Al6As5Sb (space group P3m1)
functional: GFN1-xTB (tight binding)
volume: 22.3 Å³ per atom

zinc tin trioxide (space group No. 12)
functional: DFT (PBE)
volume: 12.8 Å³ per atom

GaAlInP3 (space group P3m1), P3m1 order with 50% unlike pairs
functional: PET-OMAD-S+D3(BJ) (machine-learned potential)
volume: 21.3 Å³ per atom

PtNiGe2 (space group No. 11)
functional: PET-OMat-S (machine-learned potential)
volume: 15.3 Å³ per atom

HfNbGe4 (space group No. 22)
functional: PET-MAD-S 1.6 (machine-learned potential)
volume: 16.8 Å³ per atom

Co3Al (space group No. 164), uniaxial strain ε = -2% along [11-20]
functional: EAM (force field)
volume: 11.5 Å³ per atom

potassium fluoride (space group No. 225)
functional: DFT (PBE)
volume: 19.9 Å³ per atom
experiment: volume 19.11 Å³/atom (diffraction)

Ga3Al3Sb4As2 (space group No. 25)
functional: BLYP
volume: 29.9 Å³ per atom

fcc nickel
functional: AM05
volume: 10.3 Å³ per atom
experiment: volume 10.94 Å³/atom (diffraction)

MoSiC2 (space group No. 115)
functional: RPBE
volume: 12.1 Å³ per atom

MgZnO2 (space group No. 156)
functional: rigid-ion Morse (force field)
volume: 11.8 Å³ per atom

SmNi2Si (space group No. 62)
functional: DFT (PBE)
volume: 15.8 Å³ per atom

Pb2AsVO6 (space group No. 38)
functional: SevenNet-0 (machine-learned potential)
remark: doubtful: it relaxed to a cell whose proportions differ from the given one's by over 8%
volume: 18.2 Å³ per atom

Ba2RuTaO6 (space group No. 123)
functional: MACE-MPA-0 (machine-learned potential)
volume: 14.0 Å³ per atom

HfFeCoNi (space group No. 99)
functional: DFT (PBEsol)
volume: 13.0 Å³ per atom

VWCN (space group No. 160), uniaxial strain ε = +2% along [0001]
functional: DFT (PBEsol)
volume: 9.7 Å³ per atom